Simulation summary

formula  symmetry  system  functional  remark  result  observed
BaSrCuP2  Cmc21  -  SevenNet-l3i5 (machine-learned potential)  without LO-TO splitting  highest-frequency Γ mode without LO–TO splitting 265 cm^-1  -
stannite Cu2CdSiTe4  -  under biaxial strain of -1.2% in the (110) plane  PET-OMat-S (machine-learned potential)  -  strain energy per atom 2.097 meV/atom; avg. in-plane stress (+ = tension) -1.001 GPa  -
Fe4Sn5Si3  C2  -  r2SCAN meta-GGA  doubtful: it includes the strain energy of another functional's geometry  heat of formation 0.28 eV atom⁻¹  -
Cs3NaPd2H4  Amm2  -  DFT (PBEsol)  doubtful  ⟨ε_∞⟩ 6.937; mean long-wavelength refractive index 2.634  -
AlGeP  P3m1  -  DFT-LDA  -  theoretical lowest direct bandgap 1.039 eV  -
In3AlP4  R-3m  -  HSE06 hybrid DFT  -  theoretical band gap 0.00 eV  In3AlP4 (alloy, P63mc): band gap = 2.05 eV (nanostructure, 300 K, cathodoluminescence)
HfCoCu4  F-43m  -  MACE-MPA-0 (machine-learned potential)  -  minimum optical phonon frequency ω_min at the Γ point (imaginary modes negative) 76.00 cm^-1  -
Nb3Zr2W3  Immm  shear strain of +3.6% between the [100] and [001] directions  BEEF-vdW  -  density of states N(E) averaged over approximately E_F ± 0.2 eV 1.069 states/eV per atom  -
Zr  Fm-3m  -  DFT-LDA  -  density of states N(E) averaged over approximately E_F ± 0.4 eV 1.369 states/eV per atom; highest phonon frequency at q = 0 for the cell used in the calculation 195.2 cm^-1  -
C10H12Sb2O4  P-1  -  rVV10  doubtful  harmonic mean of the directional hole effective masses 3.446 mₑ  -
SnTe2  R-3m  -  r2SCAN+D3(BJ)  -  elastic stiffness c13 19.73 GPa; elastic stiffness c33 31.62 GPa; elastic stiffness c44 6.99 GPa; ν_VRH 0.330  -
HfS2  R-3m  on the lattice of MoS2  r2SCAN+rVV10  -  average nearest-neighbor distance ⟨d_NN⟩ 2.460 angstrom; average of the 6 shortest interatomic distances from the Hf site 2.460 angstrom  -
CoNi2Ge  P4/mmm  -  DFT (PBEsol)  -  K_MCA (> 0 for an easy axis) 1.023 MJ/m³; orbital magnetic moment of the most magnetic element 0.051 μB; ν_VRH 0.295; v_L (polycrystal) 6.171 km/s; polycrystalline shear wave velocity 3.328 km/s; θ_D from elastic constants 498.8 K  -
HfZr2Pt4Ge4  Immm  pressurized to 4 GPa  r2SCAN meta-GGA  doubtful: the average over energy may be far from the value at the Fermi level itself, and can even change the other way  density of states N(E) averaged over approximately E_F ± 0.4 eV 0.299 states/eV per atom  -
C8H10ClN3O  P-1  -  r2SCAN+D3(BJ)  -  V/N 9.9 Å^3/atom  volume = 10.06 Å³/atom (150 K, diffraction)
MnGeO2  P4/nmm  -  rev-vdW-DF2  -  V/N 14.2 Å^3/atom  -